r²SCAN+U predicts that Cu3VO4 in I-42m has a calculated band gap of 0.42 eV. Measurements on it find an optical gap of 1.17 eV (roughly, at an unstated temperature, by diffuse reflectance, on a powder).
r2SCAN predicts that DyNiPt3Al5 in P3m1 has an average volume per atom of 17.4 Å³ per atom.
r²SCAN+rVV10 gives ScTi2Sb in Cmcm (remark: the magnetic order is undecided) a total magnetic moment per atom of 0.00 μ_B/atom.
r²SCAN+rVV10 predicts that trigonal Li2ZrF6 has a calculated smallest direct band-gap energy Eg,dir of 7.57 eV.
r2SCAN predicts that Ir2Si(010) surface in Pnma has an electron work function of 5.14 eV.
r²SCAN+rVV10 predicts that Pb2HgO2Cl2 in C2/m has an average volume per atom of 21.5 Å³ per atom.
r²SCAN+rVV10 predicts that Pt2B(10-10) surface in P63/mmc has an electron work function of 5.49 eV.
r2SCAN gives LiI·H2O in Imma a ΔHf of -1.22 eV per atom. Experiment gives LiH2IO (Pm-3m) a formation enthalpy of -590.5 kJ/mol, or -1.224 eV/atom (powder, 298.15 K, National Bureau of Standards evaluation of thermochemical measurements).
PBE predicts that the (221) surface of Ni3As in Pm-3m (no spin) has a specific surface energy of 1.24 J/m2.
HSE06 with charge correction, and PBE+U band edges corrected to HSE06 gives Al4Ga32N36:P a defect energy level relative to the valence band maximum of 0.3541 eV and a PL emission energy of 2.87 eV.
VASP (PBEsol with hybrid band edges) gives SnSe (dopant: Na, doping density: 10^18.9/cm³, growth: 400 °C at anion share 1) a log10 of the hole concentration in cm⁻³ of 18.95, an acceptor level EA of 0.00163 eV and a thermodynamic supersaturation of -0.247 eV.
Our DFT code (PBEsol) predicts that Si: silicon with 1 As added and 3 Si removed, in charge state −1, structure 64e0c0 has a total energy change from the initial state of -0.57 eV.
r2SCAN gives SrBiO2I in Cmmm an optical dielectric constant calculated with r2SCAN of 4.49.
r2SCAN predicts that ScGeSbO6 in P312 has an average volume per atom of 11.1 Å³ per atom.
PBEsol gives In2PSb on InAs (ε = +0.1%) with cation-first stacking an unsigned barrier strain of 1.70 %.
r²SCAN+rVV10 gives Lu2ThZrSb2 in C2/m an average volume per atom of 26.4 Å³ per atom.
r2SCAN predicts that AcPt2Si2 in C2/m has a density of 11.49 g cm⁻³, a decomposition energy (negative if stable) of 65 meV atom⁻¹, an E_coh per atom of 5.89 eV per atom and a total DOS at the Fermi energy of 0.42 per eV per atom.
r²SCAN+rVV10 predicts that CsCuBr3 in C2221 has an average volume per atom of 29.7 Å³ per atom. When it is measured, the volume is 30.98 Å³/atom (diffraction).
r2SCAN predicts that LaIrAl4Si2 in P4/mmm has a ΔHf of -0.72 eV per atom.
r2SCAN gives HfTiO4 in Cmm2 a calculated band gap of 3.06 eV. In experiments on HfTiO4 (orthorhombic, Pbcn), the optical gap is 3.42 eV (film, annealed, indirect allowed transition, XPS Hf:Ti 0.38:0.62, optical absorption).
r2SCAN predicts that Ba2Rh5B4 in Fddd has a calculated band gap of 0.00 eV.
r²SCAN+rVV10 gives the (100) surface of BiRhS in P213 an E_vac − E_VBM of 4.69 eV.
DD-RSH-CAM, with the vacuum from r²SCAN predicts that AgZn2AlS4(101) surface in I-42m has an IP (DD-RSH-CAM) of 7.12 eV and an electron affinity χ calculated with DD-RSH-CAM of 3.37 eV.
r²SCAN+rVV10 predicts that GdOI in P4/nmm has a density of 6.90 g cm⁻³, a decomposition energy (negative if stable) of -192 meV atom⁻¹ and an E_coh per atom of 5.86 eV per atom.
Our DFT code (LDA) gives ⅔ F + ⅓ H on diamond (111) at −2.5% strain a grafting energy (ΔE_graft) of 0.641 eV per site, an ionization energy of 6.60 eV and a surface electron affinity of 2.46 eV.
r2SCAN gives NaSbTeO6 in Imma a total magnetic moment per atom of 0.00 μ_B/atom.
r2SCAN gives a H interstitial in LuMg2 in P4/nmm a binding energy (BE) of one additional H atom of 1.14 eV, a ΔV on adding one H atom of 1.9 Å³ and a net cell magnetic moment change ΔM for one added H atom of -0.84 μB.
r2SCAN gives LuCoSn in Pnma an average volume per atom of 19.8 Å³ per atom.
r²SCAN+U gives hexagonal SrNiO3 a ΔHf of -1.85 eV per atom.
PBE gives CaCu5-type ThIr5 a ΔHf of -0.42 eV per atom.
HSE06 gives Ag3RhCl6 in R-3 a calculated band gap of 2.72 eV.
r²SCAN+rVV10 gives TlHf2Te4 in R3m a density of 8.33 g cm⁻³, a decomposition energy (negative if stable) of 26 meV atom⁻¹, an E_coh per atom of 4.49 eV per atom and a total DOS at the Fermi energy of 0.50 per eV per atom.